Task: estimate the HSE06@PBE result for the (11-20) facet of rhombohedral Al2AsSb (R3m) (8.5 Å film).
Answer: ionization energy 5.37 eV

Q: What does PBE give for the (11-20) facet of rhombohedral Cd2SSe (R-3m) (7.9 Å film)?
A: The ionization energy is 5.18 eV.

Task: estimate the PBE+D3(BJ) result for a 2D sheet of monoclinic InSe (3 layers).
Answer: ionization energy 5.47 eV

Task: estimate the HSE06@PBE result for the (001) surface of anatase-type ZrO2 (I41/amd) (5.4 Å film).
Answer: ionization energy 7.13 eV

Q: What does HSE06@PBE give for the (11-20) facet of rhombohedral Sr2Cl2BrI (R3m) (9.6 Å film)?
A: The ionization energy is 7.29 eV.

Q: What does PBE give for the (10-10) surface of wurtzite ZnS (P63mc) (13.3 Å film)?
A: The ionization energy is 6.01 eV.
As measured, ZnS (phase not stated) has an ionisation energy of 7.6 eV.

Q: What does PBEsol give for the (010) surface of TaVO5 (P21/m) (9.3 Å film)?
A: The ionization energy is 6.38 eV.

Q: What does PBE give for the (110) surface of Sc3Al2N5 (I4/mmm) (4.3 Å film)?
A: The ionization energy is 3.56 eV.

Q: What does PBE give for the (11-20) facet of trigonal InBPSb (P3m1) (3.9 Å film)?
A: The ionization energy is 5.13 eV.

Task: estimate the r2SCAN+D3(BJ) result for a sheet of WSTe (R3m) (2 layers) (remark: doubtful).
Answer: ionization energy 3.12 eV

Q: What does PBEsol give for the (11-20) facet of rhombohedral SiGe (R-3m) (6.0 Å film, hydrogen-capped)?
A: The ionization energy is 4.73 eV.

Q: What does HSE06@PBE give for a 2D sheet of 2H-WS2 (2 layers)?
A: The ionization energy is 5.55 eV.
Measurements on WS2 (R3m) find an ionisation energy of 5.74 eV (film, 1 layer).

Task: estimate the r²SCAN result for the (10-10) facet of trigonal magnesium cadmium zinc oxide (MgCd2Zn3O6) (P31m) (5.1 Å film).
Answer: ionization energy 5.82 eV

Task: estimate the LDA result for a (110) thin film of BP (about 11 Å thick).
Answer: ionization energy 5.74 eV

Task: estimate the PBE result for the (11-20) facet of rhombohedral cadmium tin antimonide (CdSnSb2) (R3m) (4.6 Å film).
Answer: ionization energy 4.91 eV

Task: estimate the PBEsol result for the (010) surface of Cd4SSe3 (Cm) (10.6 Å film).
Answer: ionization energy 5.82 eV

Q: What does r²SCAN give for a (010) thin film of scandium indium nitride (ScInN2) (about 8 Å thick ({110} on the underlying cubic axes))?
A: The ionization energy is 4.25 eV.

Task: estimate the vdW-DF-cx result for the (010) facet of orthorhombic tantalum oxide (Ta2O5) (Cmmm) (19.7 Å film).
Answer: ionization energy 5.53 eV

Task: estimate the HSE06@PBE result for the (0001) surface of CaMg2Bi2 (P-3m1) (7.6 Å film).
Answer: ionization energy 4.17 eV

Q: What does r²SCAN give for the (11-20) facet of trigonal barium calcium gallium phosphide (BaCaGa4P4) (P-3m1) (7.9 Å film)?
A: The ionization energy is 3.38 eV.

Q: What does rev-vdW-DF2 give for a sheet of GeBrI (P3m1) (2 layers) (remark: doubtful)?
A: The ionization energy is 5.77 eV.

Q: What does PBE give for a 2D sheet of SiC?
A: The ionization energy is 5.04 eV.

Task: estimate the PBEsol result for the (001) surface of GaAlS3 (C2/m) (20.6 Å film).
Answer: ionization energy 6.52 eV

Q: What does HSE06 give for a 2D sheet of trigonal WSSe (P-3m1) (1 layer) (remark: doubtful: the step to a band edge, which was taken from another method's bands, may not hold here)?
A: The ionization energy is 6.18 eV.

Q: What does PBE+D4 give for the (11-20) surface of AlGaO3 (R3c) (9.7 Å film)?
A: The ionization energy is 7.01 eV.

Task: estimate the HSE06@PBE result for the (110) facet of sodium chloride (NaCl) (10.0 Å film).
Answer: ionization energy 7.26 eV
Experiment gives NaCl (Fm-3m) an ionisation energy of 8.54 eV (photoelectric threshold).

Q: What does MS2 give for a 2D sheet of Ga8Se5Te2S?
A: The ionization energy is 5.87 eV.

Q: What does WC give for the (11-20) surface of Al2PSb (R3m) (4.1 Å film)?
A: The ionization energy is 5.42 eV.

Q: What does HSE06 give for the (11-20) facet of trigonal In2GaSbAs2 (P3m1) (6.6 Å film)?
A: The ionization energy is 5.21 eV.

Task: estimate the revPBE result for the (100) facet of orthorhombic titanium tungsten oxide (TiWO5) (Pmn21) (3.8 Å film).
Answer: ionization energy 6.68 eV

Q: What does PBE+D3(BJ) give for a sheet of ZrSnS4 (P2/m) (1 layer)?
A: The ionization energy is 6.53 eV.

Q: What does HSE06 give for the (0001) surface of beta-Si3N4 (P63/m) (5.8 Å film)?
A: The ionization energy is 7.03 eV.